Simulation summary

When NiRu3 in Pmmm (+1% biaxial strain in the (001) plane) is calculated with PBEsol, the density of electronic states g(E) within roughly 0.2 eV on either side of the Fermi level is 1.211 states/eV per atom, the mean magnitude of the group velocity on the Fermi surface is 3.778 10⁵ m/s, the ΔE vs. the undeformed cell is 4.441 meV per atom and the direction-averaged in-plane stress σip (positive for tension) is 6.021 GPa.
When SnAg3 in P-6m2 (at 5 GPa) is calculated with WC, the density of electronic states g(E) within roughly 0.2 eV on either side of the Fermi level is 0.262 states/eV per atom and the mean magnitude of the group velocity on the Fermi surface is 12.39 10⁵ m/s.
When Ta2Si in I4/mcm is calculated with PBE, the density of electronic states g(E) within roughly 0.2 eV on either side of the Fermi level is 0.554 states/eV per atom.
When Zr2Ti3N5 in C2/m is calculated with r²SCAN, the density of electronic states g(E) within roughly 0.2 eV on either side of the Fermi level is 0.409 states/eV per atom.
When CsCl-type LuMg is calculated with PBE, the density of electronic states g(E) within roughly 0.2 eV on either side of the Fermi level is 1.102 states/eV per atom and the mean magnitude of the group velocity on the Fermi surface is 3.876 10⁵ m/s.
We ran r2SCAN+D3(BJ) on NbAlSe2Te2 in P-6m2 and found that its density of electronic states g(E) within roughly 0.2 eV on either side of the Fermi level is 1.074 states/eV per atom.
When HfSi2 in Fm-3m is calculated with WC, the density of electronic states g(E) within roughly 0.2 eV on either side of the Fermi level is 0.757 states/eV per atom and the mean magnitude of the group velocity on the Fermi surface is 5.199 10⁵ m/s.
When Co2RuSi6 in P-3m1 (at 10 GPa) is calculated with PBE, the density of electronic states g(E) within roughly 0.2 eV on either side of the Fermi level is 0.332 states/eV per atom.
We ran PBEsol on Ga3Pd2La in P6/mmm (+2.4% biaxial strain in the (10-10) plane, other dimensions held) and found that its density of electronic states g(E) within roughly 0.2 eV on either side of the Fermi level is 0.413 states/eV per atom, its ΔE vs. the undeformed cell is 16.96 meV per atom and its direction-averaged in-plane stress σip (positive for tension) is 5.883 GPa.
We ran PBEsol on AlCuAg in P3m1 (-1.2% uniaxial strain along [0001]) and found that its density of electronic states g(E) within roughly 0.2 eV on either side of the Fermi level is 0.305 states/eV per atom, its mean magnitude of the group velocity on the Fermi surface is 9.159 10⁵ m/s and its axial stress under uniaxial loading (tensile positive) is -1.937 GPa.
We ran PBE on Ni2Ir3Ag in P3m1 (on the lattice of RuIr3Ni2) and found that its density of electronic states g(E) within roughly 0.2 eV on either side of the Fermi level is 1.251 states/eV per atom, its spin polarisation of the electronic states near the Fermi level is 4.46 % and its maximum atom-resolved spin moment is 0.509 Bohr magnetons.
When InZn3 in I4/mmm is calculated with r²SCAN, the density of electronic states g(E) within roughly 0.2 eV on either side of the Fermi level is 0.283 states/eV per atom and the mean magnitude of the group velocity on the Fermi surface is 15.97 10⁵ m/s.
When Ti2BiLaO6 in P4/mmm is calculated with LDA (VWN), the density of electronic states g(E) within roughly 0.2 eV on either side of the Fermi level is 0.602 states/eV per atom.
We ran PBE on Ni2PdPtSi4 in Pm and found that its density of electronic states g(E) within roughly 0.2 eV on either side of the Fermi level is 0.254 states/eV per atom.
When L12 Ni3Si (on the lattice of Ni3Ge) is calculated with PBEsol (remark: doubtful), the density of electronic states g(E) within roughly 0.2 eV on either side of the Fermi level is 0.487 states/eV per atom.
When B2 AlNi (+0.8% biaxial strain in the (111) plane) is calculated with LDA, the density of electronic states g(E) within roughly 0.2 eV on either side of the Fermi level is 0.399 states/eV per atom, the mean magnitude of the group velocity on the Fermi surface is 7.573 10⁵ m/s, the ΔE vs. the undeformed cell is 1.711 meV per atom and the direction-averaged in-plane stress σip (positive for tension) is 3.169 GPa.
In experiments on SnMnCu2S4 (I-42m), the ordered moment is 4.28 μB (for Mn, at 2 K, by neutron diffraction, on a single crystal). We ran r²SCAN on stannite SnMnCu2S4 in I-42m (+1.5% biaxial strain in the (001) plane) and found that its density of electronic states g(E) within roughly 0.2 eV on either side of the Fermi level is 0.057 states/eV per atom, its spin polarisation of the electronic states near the Fermi level is 32.93 % and its maximum atom-resolved spin moment is 4.042 Bohr magnetons.
We ran PBE on HfMoN2 in P-6m2 (-1.2% biaxial strain in the (11-20) plane) and found that its density of electronic states g(E) within roughly 0.2 eV on either side of the Fermi level is 0.380 states/eV per atom, its ΔE vs. the undeformed cell is 6.509 meV per atom and its direction-averaged in-plane stress σip (positive for tension) is -7.747 GPa.
Experimentally, unstrained FeNi3 (Pm-3m) has an ordered moment of 2.75 μB (for Fe, neutron diffraction). We ran PBE on FeNi3 in R-3m (+1.5% biaxial strain in the (0001) plane) and found that its density of electronic states g(E) within roughly 0.2 eV on either side of the Fermi level is 1.200 states/eV per atom, its mean magnitude of the group velocity on the Fermi surface is 2.685 10⁵ m/s, its spin polarisation of the electronic states near the Fermi level is -69.28 % and its maximum atom-resolved spin moment is 2.508 Bohr magnetons.
When TiHfSe2Te2 in P3m1 is calculated with r²SCAN (remark: doubtful), the density of electronic states g(E) within roughly 0.2 eV on either side of the Fermi level is 0.210 states/eV per atom.
We ran WC on delta-HfN and found that its density of electronic states g(E) within roughly 0.2 eV on either side of the Fermi level is 0.312 states/eV per atom and its mean magnitude of the group velocity on the Fermi surface is 10.75 10⁵ m/s.
When TaNb2VC4 in R3m (+1.5% uniaxial strain along [0001]) is calculated with PBE, the density of electronic states g(E) within roughly 0.2 eV on either side of the Fermi level is 0.411 states/eV per atom, the ΔE vs. the undeformed cell is 3.179 meV per atom and the axial stress under uniaxial loading (tensile positive) is 6.508 GPa.
When RuSrO3 in Cmcm is calculated with MS2 (remark: doubtful), the density of electronic states g(E) within roughly 0.2 eV on either side of the Fermi level is 0.445 states/eV per atom.
When WPCl in P-6m2 (at 1 GPa) is calculated with r2SCAN+rVV10, the density of electronic states g(E) within roughly 0.2 eV on either side of the Fermi level is 0.584 states/eV per atom.
We ran LDA on an atomically thin sheet of TiWSe4 and found that its density of electronic states g(E) within roughly 0.2 eV on either side of the Fermi level is 0.528 states/eV per atom.
We ran PBE on R8 Ge and found that its density of electronic states g(E) within roughly 0.2 eV on either side of the Fermi level is 0.141 states/eV per atom and its energy relative to the P63/mmc phase is 132.8 meV per atom.
We ran PBE on IrFeCTe in Pmn21 and found that its density of electronic states g(E) within roughly 0.2 eV on either side of the Fermi level is 0.582 states/eV per atom and its maximum atom-resolved spin moment is 1.508 Bohr magnetons.
When VTaCN in P4/mmm is calculated with PBEsol, the density of electronic states g(E) within roughly 0.2 eV on either side of the Fermi level is 0.658 states/eV per atom, the mean magnitude of the group velocity on the Fermi surface is 4.825 10⁵ m/s, the spin polarisation of the electronic states near the Fermi level is 17.72 % and the maximum atom-resolved spin moment is 0.307 Bohr magnetons.
When CSi7 in Amm2 (+1.2% biaxial strain in the (100) plane) is calculated with LDA, the density of electronic states g(E) within roughly 0.2 eV on either side of the Fermi level is 0.085 states/eV per atom, the ΔE vs. the undeformed cell is 3.733 meV per atom and the direction-averaged in-plane stress σip (positive for tension) is 2.895 GPa.
We ran WC on NbTiCSi in P4/mmm (at 3 GPa) and found that its density of electronic states g(E) within roughly 0.2 eV on either side of the Fermi level is 0.441 states/eV per atom and its mean magnitude of the group velocity on the Fermi surface is 4.866 10⁵ m/s.
We ran PBE on Mg2SbBr in R-3m and found that its density of electronic states g(E) within roughly 0.2 eV on either side of the Fermi level is 0.071 states/eV per atom.
We ran LDA on Ni6GaBi in Pmm2 and found that its density of electronic states g(E) within roughly 0.2 eV on either side of the Fermi level is 0.822 states/eV per atom.